Calculated properties

Al₄CoNiRu₂ (space group P4/mmm), ordered, space group P4/mmm, 100% unlike pairs by SevenNet-0 (machine-learned potential) -> volume per atom 13 Å3/atom
Ba3SiO5 (space group I4/mcm) by HSE06 -> volume per atom 17 Å3/atom; vs experiment: volume 16.62 Å³/atom (diffraction)
nickel ditelluride (space group Pa3̄) by r²SCAN -> volume per atom 22 Å3/atom; vs experiment: NiTe2 (P-3m1): volume 22.94 Å³/atom (diffraction)
Cd₃S₂Se₂Zn (space group P3m1) by r²SCAN -> volume per atom 26 Å3/atom
HgInPdPt (space group Pmmm) by r²SCAN -> volume per atom 18 Å3/atom
AlK₂O₆Ta (space group Fm3̄m), uniaxially strained by -1.5% along [001] by HSE06 -> volume per atom 12 Å3/atom
Ti2GaC (space group R3m), +1% uniaxial strain along [1-100] by HSE06 -> volume per atom 14 Å3/atom
NiPtZr₂ (space group Pmc2₁) by HSE06 -> volume per atom 18 Å3/atom
lanthanum lutetium oxide (space group P3m1), -0.8% isotropic strain within the (112̄0) plane by PBEsol -> volume per atom 14 Å3/atom
barium metaniobate (space group Pmma), -1.6% isotropic strain within the (010) plane by PBEsol -> volume per atom 14 Å3/atom; vs experiment: unstrained BaNb2O6 (P21/c): volume 13.86 Å³/atom (diffraction)
dititanium oxide (space group P4₂/mnm) by rMS-RPBEl -> volume per atom 12 Å3/atom
Ge₃Zr (space group Cmcm) by r²SCAN+SOC -> volume per atom 18 Å3/atom
Sc₈Se₉Te₃ (space group C2) by r²SCAN -> volume per atom 26 Å3/atom
As₂BrClH₄Hg₂ (space group Pmm2) by MACE-MPA-0+D3(BJ) (machine-learned potential) -> volume per atom 22 Å3/atom
magnesium orthosilicate (space group P3̄m1), uniaxially strained by -2.25% along [11̄00] by rigid-ion Morse (force field) -> volume per atom 11 Å3/atom; vs experiment: unstrained Mg2SiO4 (Pnma): volume 10.34 Å³/atom (diffraction)
Ca₂Cr₂Cu₂S₅Te (space group Pm) by HSEsol -> volume per atom 19 Å3/atom
Fe₄ReV (space group F4̄3m), -1% isotropic strain within the (001) plane by PBEsol -> volume per atom 11 Å3/atom
InN₂STi₄ (space group P6̄m2) by PBEsol -> volume per atom 13 Å3/atom
ZrPdHg2 (space group P4/mmm) by r²SCAN -> volume per atom 20 Å3/atom
AgCsF₆ (space group R3̄) by PBEsol -> volume per atom 18 Å3/atom
MgO₃Zn₂ (space group I4̄m2) by MACE-MPA-0 (machine-learned potential) -> volume per atom 12 Å3/atom
C₁₄H₁₂N₂S₄ (space group P1̄), at 2 gigapascals by r²SCAN+D3(BJ) -> volume per atom 10 Å3/atom
Co₂Cu₄Pt (space group P1) by r²SCAN -> volume per atom 12 Å3/atom
diphosphorus trisulfide (space group P2₁/c) by rev-vdW-DF2 -> volume per atom 22 Å3/atom